How well do first-principles methods describe C4H6PtS6 (P21/c)?

Volume. Calculations give 14.48 Å³/atom with r2SCAN+rVV10. In the lab it is 14.90 Å³/atom (100 K, diffraction).